Simulation summary

Measurements on Mg2FeH6 (Fm-3m) find a volume of 7.38 Å³/atom (diffraction). r2SCAN gives magnesium iron hydride in P$\bar{3}$m1 a volume of 8.8 Å³/atom.
r2SCAN+rVV10 predicts that NaInP$_{2}$ in P2$_{1}$ has a bulk modulus of 31 GPa.